formula  space group  system  theory  remark  result  measured
TlNiGaF6  P312  neutral Ni interstitial, 27-atom cell  DD-r²SCANH  -  calculated widest gap near the Fermi level 2.652 eV; calculated gap between filled and empty levels 2.652 eV; net spin moment of the cell 6 μB; largest spin moment on one atom 1.850 μB  -
HfSn₂Pt₂S₁₀  P3m1, No. 156  Ga-for-Sn substitution (site 1 of 2), substituted fraction x = 1/6  r²SCAN+rVV10  -  substitution energy 0.5 eV  -
ordered Zr₀.₂₅Ti₀.₇₅Fe  P4/mmm, No. 123  neutral Ti-on-Zr antisite defect, supercell size: 32 atoms, reference: pure elements  r²SCAN+rVV10  -  formation energy -0.7 eV  -
Ca₂Y₂Au₃(101̄1) surface  R3̄m, No. 166  d_slab = 8.5 Å  SCAN+rVV10  doubtful: it includes the strain energy of another functional's geometry  surface energy 1.0 J/m²  -
LaBrI₂  Cmcm, No. 63  -  rMS-RPBEl  -  mean electron effective mass 2.49 electron masses  -
YRh₂As₂  P4/nmm, No. 129  -  HSE  -  density of states within about 0.2 eV of the Fermi level 0.443 states/eV per atom  -
ordered In₀.₄Al₀.₆P₀.₆Sb₀.₄(112̄0) surface  R3m, No. 160  d_slab = 8.3 Å  HSE  doubtful: it includes the strain energy of another functional's geometry  surface energy 0.5 J/m²  -
LiLa₂FeO₆  R3̄, No. 148  Bi-for-Li substitution, substituted fraction x = 1/4  r²SCAN  not the ground state; doubtful  net spin moment of the cell 16 μB  -
Rb₂MgHF₃(100) surface  Immm, No. 71  d_slab = 6.1 Å  r²SCAN  -  ionization potential 4.8 eV  -
VSe  P6₃/mmc, No. 194  P-for-vanadium substitution, substituted fraction x = 1/18  r²SCAN  not the ground state  lattice constant a 3.806 Å; lattice constant c 6.197 Å; mean distance from the doped site to its 8 nearest neighbours 2.906 Å; change in volume per atom 0.747 %  -
CaIn₂TiO₆  R3, No. 146  -  DD-PBE0  -  calculated widest gap near the Fermi level 4.755 eV; calculated gap between filled and empty levels 4.755 eV  -
ZrTi5C6  C2/m  (010) surface, 9.3 Å film  HISS  doubtful: it includes the strain energy of another functional's geometry  surface energy 4.2 J/m²  -
Rh₂Pd₁₃  P1̄, No. 2  Ag-for-Rh substitution, substituted fraction x = 1/4  GGA-PBEsol  doubtful  net spin moment of the cell 0.000 μB; largest spin moment on one atom 0.000 μB  -
Al2SbBi  I-42d  (110) surface, 4.4 Å film  sX-LDA  -  calculated band gap 1.5 eV  -
SrPbHf2O6  Cm  -  GGA-PBEsol  -  mean electron effective mass 0.63 electron masses  -
CuClI  P-1  (100) surface, 12.0 Å film  r²SCAN  -  density of states within about 0.2 eV of the Fermi level 0.924 states/eV per atom  -
Sn₂Pt₃S₃Se₇  P3m1, No. 156  neutral Se vacancy (site 3 of 7), 45 atoms/cell  r²SCAN+rVV10  -  density of states within about 0.4 eV of the Fermi level 0.125 states/eV per atom  -
ordered GaTe₀.₅Se₀.₅  C2/m, No. 12  2D sheet, N = 2 layers  PBEsol+D3(BJ)  -  calculated smallest direct gap 1.164 eV  GaTe0.5Se0.5 (alloy, monoclinic, C2/m): band gap 1.8 eV (nanostructure, photoluminescence)
Sc3Cu  Pnma  (010) surface, 8.7 Å film  r²SCAN+D3(BJ)-ATM  -  work function 3.2 eV  -
Ca₂Ni₁₂P₇  P6̄, No. 174  -  r²SCAN  doubtful: the average over energy may be far from the value at the Fermi level itself, and can even change the other way  density of states within about 0.4 eV of the Fermi level 0.532 states/eV per atom  -
ordered W₀.₅Mo₀.₅STe  P2₁/m, No. 11  Sb-for-Mo substitution, substituted fraction x = 1/4  vdW-DF3-opt2  doubtful: it includes the strain energy of another functional's geometry  substitution energy 3.7 eV  -
SrInAlGe2  P3m1  Ga substituting for Al, 1 in 9  r²SCAN  -  lattice constant a 4.372 Å; lattice constant c 7.558 Å; mean distance from the doped site to its 4 nearest neighbours 2.712 Å; change in volume per atom -0.008 %  -
fluorite-type RaF₂(110) surface  -  d_slab = 11.2 Å  HSE  -  calculated smallest direct gap 6.863 eV  -
Ba₄SbTe₂Br(100) surface  I4/mmm, No. 139  d_slab = 3.4 Å  SCAN  -  calculated smallest direct gap 1.248 eV  -
hexagonal perovskite Ba₃LaRu₂O₉  -  neutral Ru-on-Ba antisite defect (9-fold site), 30 atoms/cell  r²SCAN+D3(BJ)  -  net spin moment of the cell 8 μB; largest spin moment on one atom 1.564 μB  -
Mo5Si3  C2/c  Fe substituting for Si (next to 8 Mo and 2 Si), 1 in 12  GGA-PBEsol  -  density of states within about 0.4 eV of the Fermi level 0.673 states/eV per atom  -
Hg₂NiTeO₆  R3̄, No. 148  Al-for-Hg substitution, substituted fraction x = 1/8  r²SCAN  not the ground state  lattice constant a 5.455 Å; lattice constant c 13.71 Å; mean distance from the doped site to its 3 nearest neighbours 1.930 Å; change in volume per atom -0.540 %  -
A15 Nb3Al  Pm-3n  Mg substituting for Nb, 1 in 24  r²SCAN  -  substitution energy 0.4 eV  -
Cs₂BrClF₂  I4mm, No. 107  -  r²SCAN+D3(BJ)-ATM  -  calculated widest gap near the Fermi level 3.219 eV; calculated gap between filled and empty levels 3.219 eV  -
α-CuGaO₂  -  Mo-for-Cu substitution, x_Mo = 25%  DFT-LDA  doubtful: the moment doesn't fit the electron count, so bands are partly filled on this k-mesh  net spin moment of the cell 4.595 μB; largest spin moment on one atom 2.933 μB  -
Ti₃Ru₂(110) surface  P4/mmm, No. 123  d_slab = 6.5 Å  HSE  -  density of states within about 0.2 eV of the Fermi level 0.539 states/eV per atom  -
Nb₆Ru₇(101̄1) surface  R3̄m, No. 166  d_slab = 4.4 Å  r²SCAN+SOC  doubtful: it includes the strain energy of another functional's geometry  surface energy 2.6 J/m²  -